Q: What does PBEsol give for InCaF$_{6}$ (Fm$\bar{3}$m)?
A: The ΔE$_{f}$ is -2.6 eV per atom.

Q: What does mBJ give for RuLaBa$_{2}$O$_{6}$ (R$\bar{3}$) ([0001] axis strained uniaxially by +1%)?
A: The highest spin moment of any atom is 2.116 μB.
In the lab, unstrained RuLaBa2O6 (P-1) shows an ordered moment of 1.96 μB (powder, for Ru, neutron diffraction).